DFT results

* YScAl2N4 (space group No. 12): LMBJ calculated min. direct gap 2.541 eV
* Mg2HgZnS4 (space group No. 115): HSE06 calculated min. direct gap 2.653 eV, mh* (harmonic average over directions) 0.584 mₑ
* BiSbIn2O6 (space group No. 31): optB88-vdW calculated min. direct gap 1.954 eV
* GeSi2 (space group I-4m2), +2.4% uniaxial strain along [001]: HSE06 calculated min. direct gap 1.318 eV
* In2AlGaP3As (space group Cm): DD-r2SCANH calculated min. direct gap 1.928 eV
* WMo2S2Se4 (space group Cm), +2.4% uniaxial strain along [010]: HSE06+D3(BJ) calculated min. direct gap 1.833 eV
* TaNiGa (space group No. 216), biaxially strained by -2% in the (001) plane: r2SCAN calculated min. direct gap 0.346 eV
* MgSiP2 (space group Pna21): r2SCAN calculated min. direct gap 2.279 eV; vs lab value: MgSiP2 (chalcopyrite, I-42d): band gap 2.03 eV
* MgZnO2 (space group P-4m2), +2% uniaxial strain along [001], other dimensions held: WC calculated min. direct gap 1.836 eV; vs lab value: MgZnO2 (alloy, P63mc): band gap 4.5 eV (film)
* SnSi2 (space group No. 141), biaxially strained by -2.25% in the (001) plane: r2SCANh (remark: doubtful) calculated min. direct gap 0.778 eV
* BiTlF6 (space group No. 148): HSE06 calculated min. direct gap 4.364 eV
* La4Sc2O9 (space group No. 164), in the La4Y2O9 lattice: DD-RSH-CAM calculated min. direct gap 5.974 eV